DFT results

hybrid DFT (HSE06) run on chalcopyrite ZnGeAs2 in I-42d, +3.6% biaxial strain in the (001) plane finished: cell volume per atom = 23.6 Å³/atom; vs experimental value: unstrained ZnGeAs2 (I-42d): volume = 22.40 Å³/atom (diffraction)
rVV10 run on Sr2CdI6 in #162 finished: lowest ω_opt(Γ) (< 0 if imaginary) = 12.82 cm-1